Within PBEsol, CsSn2Br5 (I4/mcm) is found to have a volume of 33 Å³/atom. When CsSn2Br5 (I4/mcm) is measured, the volume is 34.36 Å³/atom (diffraction).
Within PET-OMat-S (machine-learned potential), InAlPBi (P3m1) is found to have a volume of 29 Å³/atom.
Within HSE06, CuUP2 (I4/mmm, tetragonal) is found to have a net magnetic moment of 0.5 μB/atom. When it is measured, the saturation moment per atom is 0.245 μB (single crystal, magnetisation).
Within PBEsol, MnCoFe (Pnma, orthorhombic) (remark: without LO-TO splitting) is found to have a highest zone-center phonon frequency of 337 cm-1.
CuTlSe (P4/nmm, tetragonal) was studied in r2SCAN+rVV10, where its lattice constant a equals 4.021 Å, its lattice constant c equals 8.308 Å, its density equals 8.576 g/cm³ and its mean distance to the nearest neighbour equals 2.727 Å. In experiments on it, a = 4.087, c = 8.195 Å (X-ray diffraction).
Al2W3Ti3C4 (P3m1, trigonal) was studied in MACE-MPA-0 (machine-learned potential), where its elastic constant C44 equals 162.0 GPa, its Poisson's ratio (Hill average) equals 0.250, its longitudinal speed of sound in a polycrystal equals 7.178 km/s, its transverse speed of sound in a polycrystal equals 4.144 km/s and its elastic Debye temperature equals 594.3 K.
Within HSE06, AlCoRuTa (Pmmm, orthorhombic) is found to have a formation energy of -0.6 eV/atom.
Within WC, Al5NbTi6 (P2/m, monoclinic) (P = 16 GPa) is found to have a density of states within about 0.4 eV of the Fermi level of 0.750 states/eV per atom.
CoZrGe (P63/mmc, hexagonal) was studied in LDA, where its theoretical band gap equals 0.0 eV.
Within PBEsol, CeYAu4In2 (P4/mmm) is found to have a density of 12.38 g/cm³, a mean distance to the nearest neighbour of 2.993 Å, a lattice constant a of 4.912 Å, a lattice constant c of 6.932 Å and a mean distance from the Au site to its 14 nearest neighbours of 3.205 Å.
AuP3O8 (C2/m) was studied in SCAN+rVV10, where its volume equals 12 Å³/atom.
Na2SiMoN4 (I-4, tetragonal) ((001) in-plane biaxial strain of +3%) was studied in r2SCAN (remark: doubtful), where its hole mass (harmonic mean over directions) equals 1.732 m_e.
RhAgSe2 (R-3m, rhombohedral) was studied in PBEsol, where its volume equals 19 Å³/atom.
Within HSE06, CsScSe2O8 (P-3m1, trigonal) is found to have an onset of strong absorption (10 per μm) of 6.536 eV, a reflectance at 589 nm of 5.808 %, a refractive index at 589 nm of 1.635, an extinction coefficient at 589 nm of 0.000, a refractive index at 193 nm of 2.073 and an extinction coefficient at 193 nm of 0.086.
ordered Mg0.5Hg0.5S (Cm, monoclinic) was studied in r2SCAN, where its mean electron effective mass equals 0.20 m_e.
Ni2PtCoW2 (P4mm, tetragonal) was studied in LDA, where its lowest optical phonon at the zone centre (negative if imaginary) equals 82.47 cm⁻¹.
SrHg5P4 (P-3m1) was studied in TPSS (remark: doubtful: it includes the strain energy of another functional's geometry), where its formation energy equals 0.0 eV/atom.
fluorite-type FeSi2 ((111) in-plane biaxial strain of +0.5%) was studied in MS-B86bl, where its density of states within about 0.2 eV of the Fermi level equals 0.875 states/eV per atom, its mean Fermi velocity equals 4.096 10⁵ m/s, its energy relative to the unstrained cell equals 0.396 meV/atom and its mean in-plane stress, positive in tension equals 0.949 GPa.
Within r2SCAN+D3(BJ), ordered Hf0.5Zr0.5SeTe (Cm, monoclinic) is found to have a volume of 28 Å³/atom.
Within PET-OMAD-S (machine-learned potential), InSn2AgTe4 (P2/m, monoclinic) ((100) in-plane biaxial strain of -1.5%) is found to have a volume of 28 Å³/atom.
Au4NiPt5 (P4/mmm, tetragonal) was studied in LDA, where its density of states within about 0.2 eV of the Fermi level equals 0.916 states/eV per atom, its spin polarisation near the Fermi level equals -13.64 % and its largest spin moment on one atom equals 0.687 μB.
Fe2Ba2OSe2F2 (I4/mmm, tetragonal) was studied in HSE06, where its largest spin moment on one atom equals 3.540 μB.
Within PBEsol, ZnInCsF6 (P312, trigonal) is found to have a formation energy of -2.5 eV/atom.
rock-salt YN (Fm-3m) (-1% biaxial strain in the (111) plane) was studied in r2SCAN, where its volume equals 14 Å³/atom. As measured, unstrained YN (Fm-3m) has a volume of 14.50 Å³/atom (diffraction).